Ba2AgCu (P4/mmm) by PET-MAD-S 1.6 (machine-learned potential) => elastic tensor component C44 11.26 GPa, ν (Hill average) 0.322, longitudinal acoustic velocity (polycrystalline average) 2.838 km s⁻¹, v_t (polycrystal) 1.456 km s⁻¹, Debye characteristic temperature from elastic data 153.6 K
YGaO3 (Pcca) by r²SCAN => average volume per atom 12.6 Å³/atom
chalcopyrite CdP₂Sn (I-42d, No. 122), +6.75% shear, axes [001] and [100] by LDA => calculated electronic band gap 0.00 eV [observed: unstrained CdP2Sn (chalcopyrite, I-42d): band gap 1.17 eV]
AlNaTe₄Zn₂ (I-42m, No. 121) by HSE06 => B_0 38 GPa
Nb3SeTe8 (C2/m), +2.25% shear strain between [100] and [010] by TM => near-Fermi-level density of states (DOS, window half-width ≈ 0.4 eV) 0.675 states/eV per atom
HfW2TiO8 (Imm2) by r²SCAN => calculated electronic band gap 0.00 eV
SiO2 (Ima2) by r2SCAN+D3(BJ) => average volume per atom 17.6 Å³/atom [observed: SiO2 (P3221): volume 12.57 Å³/atom (diffraction)]
AgCu₃Ir (Cm, No. 8) by GGA-PBEsol (remark: doubtful: it relaxed to a cell whose proportions differ from the given one's by over 8%) => B_0 189 GPa
InTa₃ (P4/mmm, No. 123) by PET-OMat-S (machine-learned potential) => lowest zone-center optical phonon frequency (negative if imaginary) 111.7 cm⁻¹
Ag₄HfMg (Cmmm, No. 65), under 6 GPa by GGA-PBEsol => lowest zone-center optical phonon frequency (negative if imaginary) 23.76 cm⁻¹
LiHfIrGe (F-43m) by r²SCAN => ΔH_f -0.84 eV atom⁻¹
Cl₂LiO₄Sb₃ (Amm2, No. 38) by HSE06 => longest Li–neighbour distance in the first coordination sphere 2.063 Å